{"formula": "α-GeTe", "case": "(0001) biaxial strain, ε∥ = -1.5%", "xc": "DFT-PBEsol", "lattice constant a [Å]": 4.100, "lattice constant c [Å]": 10.56, "experiment": "unstrained GeTe (R3m): a = 4.16, c = 10.677 Å (powder XRD)"}
{"formula": "(110)-oriented GaAlN2 surface", "sg": "P4/mmm", "case": "film thickness 8.3 Å", "xc": "HSE06@PBE", "calculated smallest direct gap [eV]": 2.825}
{"formula": "InGaPAs", "sg": "Cm", "case": "S atom occupying a P lattice site (SP) (next to 3 Ga and 1 In), 1 out of 8", "xc": "DFT-PBE", "lattice constant a [Å]": 15.28, "lattice constant b [Å]": 4.167, "lattice constant c [Å]": 7.168, "mean distance from the doped site to its 4 nearest neighbours [Å]": 2.594, "change in volume per atom [%]": 1.016}
{"formula": "InGaSb2", "sg": "P3m1", "case": "(11-20) surface, 8.9 Å film", "xc": "DFT-PBEsol", "mean distance to the nearest neighbour [Å]": 2.682, "distance between the film's outermost nuclei [Å]": 7.539, "shortest distance between two atoms [Å]": 2.616}
{"formula": "(100)-oriented RbGeCl3 surface", "sg": "P21/m", "case": "film thickness 16.4 Å", "xc": "DFT-PBEsol", "mean distance to the nearest neighbour [Å]": 2.519, "distance between the film's outermost nuclei [Å]": 14.66, "shortest distance between two atoms [Å]": 2.310}
{"formula": "In2BrCl", "case": "2D slab", "xc": "DFT-PBEsol", "remark": "doubtful: the cell and its end members may not have kept one structure", "energy of mixing from InCl and InBr as such sheets [meV/atom]": 7.851}
{"formula": "Al2TaNbO8", "sg": "Cm", "xc": "DFT (LDA)", "remark": "doubtful: it includes the strain energy of another functional's geometry", "formation energy [eV/atom]": -3.2}
{"formula": "InSb", "sg": "P3m1", "case": "Al atom occupying an In lattice site (AlIn), 1 out of 18", "xc": "DFT-PBE", "remark": "doubtful: it includes the strain energy of another functional's geometry", "substitution energy [eV]": -0.1}
{"formula": "WGeSi", "sg": "I4mm", "case": "In substituting for Ge, 1 in 9", "xc": "DFT-PBE", "remark": "doubtful: it includes the strain energy of another functional's geometry", "substitution energy [eV]": 1.3}
{"formula": "(10-11)-oriented Rb2O surface", "sg": "R-3m", "case": "film thickness 10.9 Å", "xc": "HSE06@PBE", "calculated smallest direct gap [eV]": 1.647}
{"formula": "(110)-oriented zinc-blende CdS surface", "sg": "F-43m", "case": "film thickness 18.5 Å", "xc": "DFT-r2SCAN", "calculated smallest direct gap [eV]": 1.783, "experiment": "bulk CdS (sphalerite, F-43m): band gap = 2.42 eV (298 K)"}
{"formula": "CrVO3", "sg": "R3c", "case": "neutral V vacancy, 40-atom cell, from the pure elements", "xc": "DFT-PBEsol", "formation energy [eV]": 3.3}
{"formula": "(10-10)-oriented 2H-ZnSe surface", "case": "film thickness 3.5 Å", "xc": "PBEsol+D3(BJ)", "ionization energy [eV]": 5.7, "experiment": "ZnSe (F-43m): ionisation energy = 6.82 eV (vacuum-cleaved surface)"}
{"formula": "(100)-oriented NbGeSb surface", "sg": "P4/nmm", "case": "film thickness 3.7 Å", "xc": "DFT-PBEsol", "work function [eV]": 4.3}
{"formula": "InGa5P3As3", "sg": "Cm", "xc": "DFT-PBEsol", "volume [Å³/atom]": 22}
{"formula": "(010)-oriented ZrTiSi2 surface", "sg": "P21/m", "case": "film thickness 7.4 Å", "xc": "DFT-PBEsol", "remark": "doubtful: it includes the strain energy of another functional's geometry", "surface energy [J/m2]": 2.1}
{"formula": "PdNiGeSi", "sg": "Pmn21", "case": "Ga atom occupying a Ge lattice site (GaGe), 1 out of 8", "xc": "DFT-r2SCAN", "density of states within about 0.4 eV of the Fermi level [states/eV per atom]": 0.265}
{"formula": "CuIn5O8", "sg": "F-43m", "case": "neutral vacancy on the In sublattice (VIn) (6-fold site), pure-element reservoirs, 28-atom supercell", "xc": "DFT-PBE", "remark": "doubtful", "formation energy [eV]": 4.8}
{"formula": "AlInGa2S6", "sg": "R3", "case": "neutral In interstitial (In_i), 30-atom supercell", "xc": "DFT (LDA)", "largest shift of a host atom [Å]": 0.505}
{"formula": "GeCrTe3", "case": "neutral vacancy on the Cr sublattice (VCr) in a sheet, 30-atom supercell", "xc": "DFT-PBEsol", "remark": "doubtful: the moment doesn't fit the electron count, so bands are partly filled on this k-mesh", "net spin moment of the cell [μB]": 13, "largest spin moment on one atom [μB]": 2.960}
{"formula": "(101)-oriented CuO surface", "sg": "P42/mmc", "case": "film thickness 7.7 Å", "xc": "PET-MAD-S 1.6 (machine-learned potential)", "surface energy [J/m2]": 0.8}
{"formula": "Mg2ZnO3", "sg": "Immm", "xc": "SevenNet-l3i5 (machine-learned potential)", "formation energy [eV/atom]": -2.2}
{"formula": "MgHgTe2", "sg": "R3m", "case": "neutral vacancy on the Mg sublattice (VMg), pure-element reservoirs, 28-atom supercell", "xc": "LAK", "remark": "doubtful: it includes the strain energy of another functional's geometry", "formation energy [eV]": 3.4}
{"formula": "AlN", "case": "neutral interstitial H (H_i), 48-atom supercell", "xc": "DFT (LDA)", "calculated widest gap near the Fermi level [eV]": 3.399, "calculated gap between filled and empty levels [eV]": 0.248, "experiment": "undoped AlN (P63mc): band gap = 6.28 eV"}